## Pb4MgSe5 (C2/m)
r2SCAN+rVV10 results
average volume per atom: 27.3 Å^3/atom

## SrNiO3 (P6_3cm)
r2SCAN+U results
average volume per atom: 12.0 Å^3/atom

## Gd7Cu16MgO32 (P1)
r2SCAN+U results
average volume per atom: 11.0 Å^3/atom

## Li3Mn3O8 (R-3m)
DFT-r2SCAN results
average volume per atom: 9.5 Å^3/atom

## RbReO4 (Pbcn)
r2SCAN+rVV10 results
average volume per atom: 19.1 Å^3/atom

## CaZnGe (P6_3/mmc)
DFT-PBEsol results
average volume per atom: 21.0 Å^3/atom

## ordered Sr0.5Ca1.5PI (R-3m)
DFT-r2SCAN results
average volume per atom: 31.2 Å^3/atom

## BiCl3 (P6_3/mmc)
r2SCAN+D4 results
average volume per atom: 33.4 Å^3/atom
experimental value: BiCl3 (Pna21): volume = 27.58 Å³/atom (diffraction)

## BiCu3Al4O12 (Im-3)
DFT-r2SCAN results
average volume per atom: 9.2 Å^3/atom

## ScNiAl2 (Cmcm)
r2SCAN+rVV10 results
average volume per atom: 15.6 Å^3/atom

## Zr5Ti4N10 (P-1)
DFT-r2SCAN results
average volume per atom: 11.3 Å^3/atom

## La2Ni3CuSb4 (P-4m2)
DFT-r2SCAN results
average volume per atom: 20.5 Å^3/atom

## Gd4Ti3O12 (P2_1/c)
DFT-r2SCAN results
average volume per atom: 12.2 Å^3/atom

## Ni10Zn8GeAs2 (P-3m1)
DFT-r2SCAN results
average volume per atom: 12.9 Å^3/atom

## La2ThO3Te2 (P4/nmm)
DFT-r2SCAN results
average volume per atom: 22.4 Å^3/atom

## Cd2Ga6S11 (C2)
DFT-r2SCAN results
average volume per atom: 22.7 Å^3/atom